{"formula": "Y₂ScInN₄", "sg": "#123", "xc": "DFT-PBEsol", "atomic volume [Å^3/atom]": 13}
{"formula": "AgCuHgSnTe₄", "sg": "#82", "case": "at 2 GPa", "xc": "DFT-PBEsol", "atomic volume [Å^3/atom]": 30}
{"formula": "HfSe₂", "sg": "#166", "case": "-1.5% biaxial strain in the (0001) plane", "xc": "HSE06+D3", "atomic volume [Å^3/atom]": 26}
{"formula": "InTiPt6", "sg": "P4/mmm", "xc": "rev-vdW-DF2", "atomic volume [Å^3/atom]": 16}
{"formula": "TaPt₂", "sg": "#139", "xc": "MACE-MPA-0 (machine-learned potential)", "atomic volume [Å^3/atom]": 16, "observed": "TaPt2 (Cmcm): volume = 15.90 Å³/atom (diffraction)"}
{"formula": "Mn₂AlGe", "sg": "#107", "case": "-1% uniaxial strain along [110]", "xc": "SevenNet-l3i5 (machine-learned potential)", "atomic volume [Å^3/atom]": 14}
{"formula": "GaAl3Sb3As", "sg": "Pmm2", "case": "-0.75% biaxial strain in the (100) plane", "xc": "PBE0-1/3", "atomic volume [Å^3/atom]": 27}
{"formula": "MgCd4O5", "sg": "I-4", "xc": "MACE-MPA-0 (machine-learned potential)", "atomic volume [Å^3/atom]": 16}
{"formula": "Al₃B₂As₅", "sg": "#160", "case": "-1.2% biaxial strain in the (10-10) plane", "xc": "r2SCANh", "atomic volume [Å^3/atom]": 19}
{"formula": "NaBiHf2O6", "sg": "R3", "xc": "SevenNet-0 (machine-learned potential)", "atomic volume [Å^3/atom]": 14}
{"formula": "LaRh₂Zn₃", "sg": "#191", "xc": "DFT-r2SCAN", "atomic volume [Å^3/atom]": 17}
{"formula": "Hg₃ZnSe₂Te₂", "sg": "#38", "xc": "PBE0", "atomic volume [Å^3/atom]": 31}
{"formula": "ordered Ge₀.₃₇₅Si₀.₆₂₅", "sg": "#121", "xc": "DFT-HSE06", "atomic volume [Å^3/atom]": 21}
{"formula": "AsN", "sg": "C2/m", "xc": "optB88-vdW", "remark": "doubtful: it relaxed to a cell whose proportions differ from the given one's by over 8%", "atomic volume [Å^3/atom]": 22}
{"formula": "Pb₃CdS₄", "sg": "#12", "xc": "DFT-r2SCAN", "atomic volume [Å^3/atom]": 25}
{"formula": "K₄SeSO₆", "sg": "#156", "case": "-1% biaxial strain in the (0001) plane", "xc": "r2SCAN+D3(BJ)", "atomic volume [Å^3/atom]": 18}
{"formula": "Cd₃Hg₂Se₄Te", "sg": "#8", "xc": "DFT-r2SCAN", "atomic volume [Å^3/atom]": 30}
{"formula": "HfRuNiSi₂", "sg": "#119", "xc": "DFT-HSE06", "atomic volume [Å^3/atom]": 14}
{"formula": "TaRh₂", "sg": "#65", "case": "+1.6% biaxial strain in the (001) plane", "xc": "DFT-PBEsol", "atomic volume [Å^3/atom]": 15}
{"formula": "ordered Zr₀.₂₅Ti₀.₇₅Ag", "sg": "#99", "xc": "DFT-PBEsol", "atomic volume [Å^3/atom]": 17}
{"formula": "NbCo₂Zn", "sg": "#225", "case": "+1.2% biaxial strain in the (001) plane", "xc": "DFT-PBEsol", "atomic volume [Å^3/atom]": 13}
{"formula": "Pt₅In", "sg": "#189", "case": "+1.6% biaxial strain in the (0001) plane", "xc": "DFT-PBEsol", "atomic volume [Å^3/atom]": 16}
{"formula": "zinc blende BeS", "case": "+1% uniaxial strain along [110]", "xc": "DFT-r2SCAN", "atomic volume [Å^3/atom]": 15}
{"formula": "ordered Ge₀.₂₅Si₀.₇₅", "sg": "#115", "xc": "PET-MAD-S 1.6 (machine-learned potential)", "atomic volume [Å^3/atom]": 21}